Compound; Space group; Method; Remark; Result; measured
Li₂GeSe₃; Cmc2₁, #36; DFT-r2SCAN; -; "a-axis lattice thermal conductivity at 300 K (r2SCAN, phonon BTE) 2.47 W/m-K; lattice thermal conductivity along the b axis at 300 K (BTE, r2SCAN) 2.80 W/m-K; c-axis lattice thermal conductivity at 300 K from the Boltzmann transport equation with r2SCAN 3.31 W/m-K; κ-weighted median phonon MFP (r2SCAN, BTE, 300 K) 50.8 nm; lattice contribution to the thermal conductivity at 300 K (directional average, single isotope per element, r2SCAN + BTE) 2.91 W/m-K; Γ_4ph/Γ_total of heat-carrying phonons at 300 K (r2SCAN, BTE) 13.6 %"; -
PtSeS; P3m1, #156; r²SCAN+D4; -; "a-axis lattice thermal conductivity at 300 K (r2SCAN, phonon BTE) 85.78 W/m-K; lattice thermal conductivity along the b axis at 300 K (BTE, r2SCAN) 85.78 W/m-K; c-axis lattice thermal conductivity at 300 K from the Boltzmann transport equation with r2SCAN 3.47 W/m-K; Γ_4ph/Γ_total of heat-carrying phonons at 300 K (r2SCAN, BTE) 3.8 %; κ-weighted median phonon MFP (r2SCAN, BTE, 300 K) 156.2 nm; lattice contribution to the thermal conductivity at 300 K (directional average, single isotope per element, r2SCAN + BTE) 61.23 W/m-K"; -
perovskite KZnF3; Pm-3m; DFT-r2SCAN; -; "a-axis lattice thermal conductivity at 300 K (r2SCAN, phonon BTE) 3.32 W/m-K; lattice thermal conductivity along the b axis at 300 K (BTE, r2SCAN) 3.32 W/m-K; c-axis lattice thermal conductivity at 300 K from the Boltzmann transport equation with r2SCAN 3.32 W/m-K; κ-weighted median phonon MFP (r2SCAN, BTE, 300 K) 3.4 nm; lattice contribution to the thermal conductivity at 300 K (directional average, single isotope per element, r2SCAN + BTE) 3.34 W/m-K; Γ_4ph/Γ_total of heat-carrying phonons at 300 K (r2SCAN, BTE) 25.2 %"; thermal conductivity 5.5 W/(m K) (295 K)
BaSiP₂; C2/c, #15; r²SCAN+rVV10; -; "a-axis lattice thermal conductivity at 300 K (r2SCAN, phonon BTE) 1.32 W/m-K; lattice thermal conductivity along the b axis at 300 K (BTE, r2SCAN) 1.32 W/m-K; c-axis lattice thermal conductivity at 300 K from the Boltzmann transport equation with r2SCAN 0.76 W/m-K; κ-weighted median phonon MFP (r2SCAN, BTE, 300 K) 12.5 nm; lattice contribution to the thermal conductivity at 300 K (directional average, single isotope per element, r2SCAN + BTE) 1.13 W/m-K; Γ_4ph/Γ_total of heat-carrying phonons at 300 K (r2SCAN, BTE) 13.9 %"; -
ilmenite-type MgSnO₃; -; DFT-r2SCAN; -; "a-axis lattice thermal conductivity at 300 K (r2SCAN, phonon BTE) 14.08 W/m-K; lattice thermal conductivity along the b axis at 300 K (BTE, r2SCAN) 14.08 W/m-K; c-axis lattice thermal conductivity at 300 K from the Boltzmann transport equation with r2SCAN 13.12 W/m-K; κ-weighted median phonon MFP (r2SCAN, BTE, 300 K) 94.1 nm; lattice contribution to the thermal conductivity at 300 K (directional average, single isotope per element, r2SCAN + BTE) 14.09 W/m-K; Γ_4ph/Γ_total of heat-carrying phonons at 300 K (r2SCAN, BTE) 3.4 %"; MgSnO3 (phase not stated): thermal conductivity 0.0808 W/(cm K) (321.7 K, bulk density 5.18 g/cm3, water absorption 0.26%), thermal conductivity 0.0761 W/(cm K) (317.3 K, bulk density 5.18 g/cm3, water absorption 0.26%)
bismuth titanium oxide Bi₂TiO₅; Cmc2₁, #36; DFT-r2SCAN; -; "a-axis lattice thermal conductivity at 300 K (r2SCAN, phonon BTE) 1.12 W/m-K; lattice thermal conductivity along the b axis at 300 K (BTE, r2SCAN) 1.33 W/m-K; c-axis lattice thermal conductivity at 300 K from the Boltzmann transport equation with r2SCAN 1.56 W/m-K; κ-weighted median phonon MFP (r2SCAN, BTE, 300 K) 5.2 nm; lattice contribution to the thermal conductivity at 300 K (directional average, single isotope per element, r2SCAN + BTE) 1.34 W/m-K; Γ_4ph/Γ_total of heat-carrying phonons at 300 K (r2SCAN, BTE) 20.5 %"; -
barium strontium lead oxide BaSrPb₂O₆; Pmc2₁, #26; DFT-r2SCAN; -; "a-axis lattice thermal conductivity at 300 K (r2SCAN, phonon BTE) 2.27 W/m-K; lattice thermal conductivity along the b axis at 300 K (BTE, r2SCAN) 2.18 W/m-K; c-axis lattice thermal conductivity at 300 K from the Boltzmann transport equation with r2SCAN 2.24 W/m-K; κ-weighted median phonon MFP (r2SCAN, BTE, 300 K) 12.9 nm; lattice contribution to the thermal conductivity at 300 K (directional average, single isotope per element, r2SCAN + BTE) 2.23 W/m-K; Γ_4ph/Γ_total of heat-carrying phonons at 300 K (r2SCAN, BTE) 13.3 %"; -
cadmium oxide CdO; P6₃/mmc, #194; DFT-r2SCAN; -; "a-axis lattice thermal conductivity at 300 K (r2SCAN, phonon BTE) 12.31 W/m-K; lattice thermal conductivity along the b axis at 300 K (BTE, r2SCAN) 12.31 W/m-K; c-axis lattice thermal conductivity at 300 K from the Boltzmann transport equation with r2SCAN 21.07 W/m-K; κ-weighted median phonon MFP (r2SCAN, BTE, 300 K) 57.8 nm; lattice contribution to the thermal conductivity at 300 K (directional average, single isotope per element, r2SCAN + BTE) 15.53 W/m-K; Γ_4ph/Γ_total of heat-carrying phonons at 300 K (r2SCAN, BTE) 12.8 %"; -
Ca₃SiO₅; P6₃mc, #186; DFT-r2SCAN; -; "a-axis lattice thermal conductivity at 300 K (r2SCAN, phonon BTE) 3.54 W/m-K; lattice thermal conductivity along the b axis at 300 K (BTE, r2SCAN) 3.54 W/m-K; c-axis lattice thermal conductivity at 300 K from the Boltzmann transport equation with r2SCAN 3.58 W/m-K; κ-weighted median phonon MFP (r2SCAN, BTE, 300 K) 16.3 nm; lattice contribution to the thermal conductivity at 300 K (directional average, single isotope per element, r2SCAN + BTE) 3.58 W/m-K; Γ_4ph/Γ_total of heat-carrying phonons at 300 K (r2SCAN, BTE) 9.6 %"; -
Ac2GeO5; Pnma; DFT-r2SCAN; -; "a-axis lattice thermal conductivity at 300 K (r2SCAN, phonon BTE) 1.19 W/m-K; lattice thermal conductivity along the b axis at 300 K (BTE, r2SCAN) 1.74 W/m-K; c-axis lattice thermal conductivity at 300 K from the Boltzmann transport equation with r2SCAN 1.10 W/m-K; κ-weighted median phonon MFP (r2SCAN, BTE, 300 K) 2.7 nm; lattice contribution to the thermal conductivity at 300 K (directional average, single isotope per element, r2SCAN + BTE) 1.35 W/m-K; Γ_4ph/Γ_total of heat-carrying phonons at 300 K (r2SCAN, BTE) 13.9 %"; -
calcium cadmium oxide CaCd₂O₃; Immm, #71; DFT-r2SCAN; -; "a-axis lattice thermal conductivity at 300 K (r2SCAN, phonon BTE) 9.54 W/m-K; lattice thermal conductivity along the b axis at 300 K (BTE, r2SCAN) 8.79 W/m-K; c-axis lattice thermal conductivity at 300 K from the Boltzmann transport equation with r2SCAN 7.98 W/m-K; κ-weighted median phonon MFP (r2SCAN, BTE, 300 K) 131.4 nm; lattice contribution to the thermal conductivity at 300 K (directional average, single isotope per element, r2SCAN + BTE) 8.85 W/m-K; Γ_4ph/Γ_total of heat-carrying phonons at 300 K (r2SCAN, BTE) 14.7 %"; -
BaPtTeO₆; P312, #149; DFT-r2SCAN; -; "a-axis lattice thermal conductivity at 300 K (r2SCAN, phonon BTE) 10.46 W/m-K; lattice thermal conductivity along the b axis at 300 K (BTE, r2SCAN) 10.46 W/m-K; c-axis lattice thermal conductivity at 300 K from the Boltzmann transport equation with r2SCAN 4.18 W/m-K; κ-weighted median phonon MFP (r2SCAN, BTE, 300 K) 28.6 nm; lattice contribution to the thermal conductivity at 300 K (directional average, single isotope per element, r2SCAN + BTE) 8.46 W/m-K; Γ_4ph/Γ_total of heat-carrying phonons at 300 K (r2SCAN, BTE) 5.3 %"; -
wurtz-stannite Ag₂CdGeS₄; -; DFT-r2SCAN; -; "a-axis lattice thermal conductivity at 300 K (r2SCAN, phonon BTE) 0.89 W/m-K; lattice thermal conductivity along the b axis at 300 K (BTE, r2SCAN) 0.58 W/m-K; c-axis lattice thermal conductivity at 300 K from the Boltzmann transport equation with r2SCAN 0.69 W/m-K; κ-weighted median phonon MFP (r2SCAN, BTE, 300 K) 26.2 nm; lattice contribution to the thermal conductivity at 300 K (directional average, single isotope per element, r2SCAN + BTE) 0.73 W/m-K; Γ_4ph/Γ_total of heat-carrying phonons at 300 K (r2SCAN, BTE) 27.0 %"; -
alpha-Ga₄GeO₈; -; DFT-r2SCAN; -; "a-axis lattice thermal conductivity at 300 K (r2SCAN, phonon BTE) 9.34 W/m-K; lattice thermal conductivity along the b axis at 300 K (BTE, r2SCAN) 22.52 W/m-K; c-axis lattice thermal conductivity at 300 K from the Boltzmann transport equation with r2SCAN 12.31 W/m-K; κ-weighted median phonon MFP (r2SCAN, BTE, 300 K) 55.8 nm; lattice contribution to the thermal conductivity at 300 K (directional average, single isotope per element, r2SCAN + BTE) 15.19 W/m-K; Γ_4ph/Γ_total of heat-carrying phonons at 300 K (r2SCAN, BTE) 4.4 %"; -
MgZnSi₂P₄; I-4, #82; DFT-r2SCAN; -; "a-axis lattice thermal conductivity at 300 K (r2SCAN, phonon BTE) 19.44 W/m-K; lattice thermal conductivity along the b axis at 300 K (BTE, r2SCAN) 19.44 W/m-K; c-axis lattice thermal conductivity at 300 K from the Boltzmann transport equation with r2SCAN 19.56 W/m-K; κ-weighted median phonon MFP (r2SCAN, BTE, 300 K) 327.1 nm; lattice contribution to the thermal conductivity at 300 K (directional average, single isotope per element, r2SCAN + BTE) 20.10 W/m-K; Γ_4ph/Γ_total of heat-carrying phonons at 300 K (r2SCAN, BTE) 5.5 %"; -
Er₂SiBr₂; P-3m1, #164; r²SCAN+rVV10; without scattering by electrons; "a-axis lattice thermal conductivity at 300 K (r2SCAN, phonon BTE) 9.12 W/m-K; lattice thermal conductivity along the b axis at 300 K (BTE, r2SCAN) 9.12 W/m-K; c-axis lattice thermal conductivity at 300 K from the Boltzmann transport equation with r2SCAN 0.87 W/m-K; lattice contribution to the thermal conductivity at 300 K (directional average, single isotope per element, r2SCAN + BTE) 6.61 W/m-K; κL along the highest-κ direction at 300 K (r2SCAN, BTE) 9.12 W/m-K"; -
orthorhombic perovskite NaTaO₃; Pnma, #62; DFT-r2SCAN; -; "a-axis lattice thermal conductivity at 300 K (r2SCAN, phonon BTE) 4.62 W/m-K; lattice thermal conductivity along the b axis at 300 K (BTE, r2SCAN) 4.28 W/m-K; c-axis lattice thermal conductivity at 300 K from the Boltzmann transport equation with r2SCAN 4.66 W/m-K; κ-weighted median phonon MFP (r2SCAN, BTE, 300 K) 7.4 nm; lattice contribution to the thermal conductivity at 300 K (directional average, single isotope per element, r2SCAN + BTE) 4.53 W/m-K; Γ_4ph/Γ_total of heat-carrying phonons at 300 K (r2SCAN, BTE) 14.2 %"; -
barium yttrium fluoride BaY₂F₈; C2/m, #12; DFT-r2SCAN; -; "a-axis lattice thermal conductivity at 300 K (r2SCAN, phonon BTE) 2.98 W/m-K; lattice thermal conductivity along the b axis at 300 K (BTE, r2SCAN) 2.49 W/m-K; c-axis lattice thermal conductivity at 300 K from the Boltzmann transport equation with r2SCAN 3.20 W/m-K; κ-weighted median phonon MFP (r2SCAN, BTE, 300 K) 9.0 nm; lattice contribution to the thermal conductivity at 300 K (directional average, single isotope per element, r2SCAN + BTE) 2.85 W/m-K; Γ_4ph/Γ_total of heat-carrying phonons at 300 K (r2SCAN, BTE) 9.0 %"; thermal conductivity 3.5 W/(m K) (monoclinic, 300 K)
Ca4SeS3; Pm-3m; DFT-r2SCAN; -; "a-axis lattice thermal conductivity at 300 K (r2SCAN, phonon BTE) 14.45 W/m-K; lattice thermal conductivity along the b axis at 300 K (BTE, r2SCAN) 14.45 W/m-K; c-axis lattice thermal conductivity at 300 K from the Boltzmann transport equation with r2SCAN 14.45 W/m-K; κ-weighted median phonon MFP (r2SCAN, BTE, 300 K) 39.1 nm; lattice contribution to the thermal conductivity at 300 K (directional average, single isotope per element, r2SCAN + BTE) 15.09 W/m-K; Γ_4ph/Γ_total of heat-carrying phonons at 300 K (r2SCAN, BTE) 12.0 %"; -
Cd₂Ge₂As₃P; C2, #5; r²SCAN+rVV10; -; "a-axis lattice thermal conductivity at 300 K (r2SCAN, phonon BTE) 6.86 W/m-K; lattice thermal conductivity along the b axis at 300 K (BTE, r2SCAN) 7.31 W/m-K; c-axis lattice thermal conductivity at 300 K from the Boltzmann transport equation with r2SCAN 7.29 W/m-K; κ-weighted median phonon MFP (r2SCAN, BTE, 300 K) 219.8 nm; lattice contribution to the thermal conductivity at 300 K (directional average, single isotope per element, r2SCAN + BTE) 7.26 W/m-K; Γ_4ph/Γ_total of heat-carrying phonons at 300 K (r2SCAN, BTE) 12.8 %"; -
yttrium scandium nitride Y₂ScN₃; P-3m1, #164; DFT-r2SCAN; -; "a-axis lattice thermal conductivity at 300 K (r2SCAN, phonon BTE) 12.13 W/m-K; lattice thermal conductivity along the b axis at 300 K (BTE, r2SCAN) 12.13 W/m-K; c-axis lattice thermal conductivity at 300 K from the Boltzmann transport equation with r2SCAN 11.27 W/m-K; κ-weighted median phonon MFP (r2SCAN, BTE, 300 K) 20.1 nm; lattice contribution to the thermal conductivity at 300 K (directional average, single isotope per element, r2SCAN + BTE) 11.85 W/m-K; Γ_4ph/Γ_total of heat-carrying phonons at 300 K (r2SCAN, BTE) 8.9 %"; -
lutetium molybdenum oxide Lu₂MoO₆; C2/c, #15; DFT-r2SCAN; -; "a-axis lattice thermal conductivity at 300 K (r2SCAN, phonon BTE) 2.42 W/m-K; lattice thermal conductivity along the b axis at 300 K (BTE, r2SCAN) 2.21 W/m-K; c-axis lattice thermal conductivity at 300 K from the Boltzmann transport equation with r2SCAN 3.03 W/m-K; κ-weighted median phonon MFP (r2SCAN, BTE, 300 K) 18.5 nm; lattice contribution to the thermal conductivity at 300 K (directional average, single isotope per element, r2SCAN + BTE) 2.60 W/m-K; Γ_4ph/Γ_total of heat-carrying phonons at 300 K (r2SCAN, BTE) 6.2 %"; -
TiO₂-II; Pbcn, #60; DFT-r2SCAN; -; "a-axis lattice thermal conductivity at 300 K (r2SCAN, phonon BTE) 8.03 W/m-K; lattice thermal conductivity along the b axis at 300 K (BTE, r2SCAN) 5.61 W/m-K; c-axis lattice thermal conductivity at 300 K from the Boltzmann transport equation with r2SCAN 9.09 W/m-K; κ-weighted median phonon MFP (r2SCAN, BTE, 300 K) 21.2 nm; lattice contribution to the thermal conductivity at 300 K (directional average, single isotope per element, r2SCAN + BTE) 7.63 W/m-K; Γ_4ph/Γ_total of heat-carrying phonons at 300 K (r2SCAN, BTE) 6.5 %"; "TiO2 (P42/mnm): thermal conductivity 9.3 W/(m K) (along c, 295 K, time-domain thermoreflectance); TiO2 (tetragonal): thermal conductivity 8.4 W/(m K) (single crystal, in the basal plane, 298 K)"
magnesium hafnium nitride MgHfN₂; I4₁/amd, #141; DFT-r2SCAN; -; "a-axis lattice thermal conductivity at 300 K (r2SCAN, phonon BTE) 15.97 W/m-K; lattice thermal conductivity along the b axis at 300 K (BTE, r2SCAN) 15.97 W/m-K; c-axis lattice thermal conductivity at 300 K from the Boltzmann transport equation with r2SCAN 13.86 W/m-K; κ-weighted median phonon MFP (r2SCAN, BTE, 300 K) 241.2 nm; Γ_4ph/Γ_total of heat-carrying phonons at 300 K (r2SCAN, BTE) 11.5 %; κL along the highest-κ direction at 300 K (r2SCAN, BTE) 15.97 W/m-K"; -